Mg3CdO4 in Pmmm, +1.5% uniaxial strain along [100] / HSE06 / calculated min. direct gap 4.399 eV / strain energy per atom 1.822 meV atom⁻¹ / tension-positive uniaxial stress 3.707 GPa
Rb₂KBP₂ in I4/mmm / HSE06 / calculated min. direct gap 1.836 eV
pyrite-type magnesium dioxide, -3% (001) biaxial strain / LDA / calculated min. direct gap 4.223 eV [expt.: MgO2 (Pa-3): optical gap = 4.41 eV (nanostructure, UV-Vis absorption)]
ordered Ga₀.₅Al₀.₅N in R3m / evGW0@r²SCAN / calculated min. direct gap 4.506 eV
ZnLaPO in R3̄m, uniaxially strained by -3% along [112̄0] / r²SCAN+D3(BJ) / calculated min. direct gap 1.422 eV [expt.: unstrained ZnLaPO (P4/nmm): band gap = 1.5 eV (approximate)]
AgAlSiO4 in I-4 / B1WC / calculated min. direct gap 4.275 eV
Ag₂PdNiO₄ in P2/m / PBE0 / calculated min. direct gap 2.712 eV
BiYNa₂Te₃Se in Pm, +2% (010) biaxial strain, out-of-plane dimension fixed / HISS / calculated min. direct gap 2.450 eV
chalcopyrite lithium indium disulfide in I4̄2d / HSE06 / calculated min. direct gap 3.275 eV [expt.: LiInS2 (orthorhombic wurtzite-type (beta-NaFeO2 type), Pna21): band gap = 3.57 eV (single crystal, 300 K, optical absorption edge)]
Cu2Ga2Se3S in C2 / HISS / calculated min. direct gap 2.183 eV [expt.: CuGaS0.5Se1.5 (alloy, I-42d): band gap = 1.87 eV (experimental value quoted from Samanta)]
InLaOSe₂ in Aem2 / PBEsol / calculated min. direct gap 0.853 eV
ordered Mg₀.₂₅Hg₀.₂₅Zn₀.₅S in R3m, +1.2% (0001) biaxial strain / HSE06 / calculated min. direct gap 1.938 eV / strain energy per atom 2.329 meV atom⁻¹ / mean biaxial stress (tension positive) 1.391 GPa